Simulation summary

* hexagonal La3CuGeSe7 [P63, no. 173]: r2SCAN volume 26.0 Å³ per atom; vs lab value: volume 25.46 Å³/atom (diffraction)
* Ruddlesden-Popper Sr2TiO4 [I4/mmm, no. 139]: LDA volume 13.0 Å³ per atom; vs lab value: volume 13.58 Å³/atom (diffraction)